Simulation summary

[r2SCAN meta-GGA] rhombohedral WLa6O12 in R-3, #148: lattice thermal conductivity along a at 300 K by the Boltzmann equation in r2SCAN = 3.25 W/(m K), lattice thermal conductivity along b at 300 K by the Boltzmann equation in r2SCAN = 3.25 W/(m K), lattice thermal conductivity along c at 300 K by the Boltzmann equation in r2SCAN = 4.01 W/(m K), free path beyond which half of the heat is carried at 300 K by the Boltzmann equation in r2SCAN = 31.1 nm, mean lattice thermal conductivity with one isotope of each element at 300 K by the Boltzmann equation in r2SCAN = 3.51 W/(m K), share of the heat-carrying phonons' scattering that is by four-phonon collisions at 300 K by the Boltzmann equation in r2SCAN = 5.0 %
[an optimally tuned hybrid with spin-orbit coupling] monoclinic ordered Ga0.25Al0.75N in Pm, #6: computed band gap = 5.58 eV; vs experimental value: Ga0.25Al0.75N (alloy, wurtzite, P63mc): band gap 5.25 eV (film, 300 K, deep-UV photoluminescence)
[HSE06 hybrid DFT] monoclinic KNO2 in P21/c, #14: computed band gap = 4.49 eV
[r2SCAN meta-GGA] rhombohedral Al2Nb5C3 in R-3m, #166: resistivity at 300 K of a square wire 8 nm wide in r2SCAN, with any correction for spin-orbit coupling = 33.8 μΩ cm, Drude lifetime of the electrons at 300 K in r2SCAN, with any correction for spin-orbit coupling = 15.1 fs, phonon-limited resistivity at 77 K by Ziman's formula in r2SCAN, with any correction for spin-orbit coupling = 2.74 μΩ cm, plasma energy in r2SCAN, with any correction for spin-orbit coupling = 3.33 eV, rise of the phonon-limited resistivity with temperature at 300 K in r2SCAN, with any correction for spin-orbit coupling = 0.438 % per K, ratio of the highest to the lowest resistivity by direction in r2SCAN, with any correction for spin-orbit coupling = 9.08
[r2SCAN meta-GGA] La2IrCu3 in Fmmm: formation energy = -0.35 eV per atom
[r²SCAN+rVV10] hexagonal LiI: density = 3.46 g/cm³, energy above competing phases = -937 meV/atom, cohesive energy = 2.90 eV/atom; vs experimental value: LiI (B1, Fm-3m): density 4.06 g/cm³; LiI (Fm-3m): cohesive energy 129.7 kcal/mol (298 K)
[r2SCAN meta-GGA] ScNb3C4 in C2/m: bulk modulus = 276 GPa
[r²SCAN+rVV10] monoclinic Hg2Tl5Te5 (11-2) surface in C2/m, #12: work function = 4.58 eV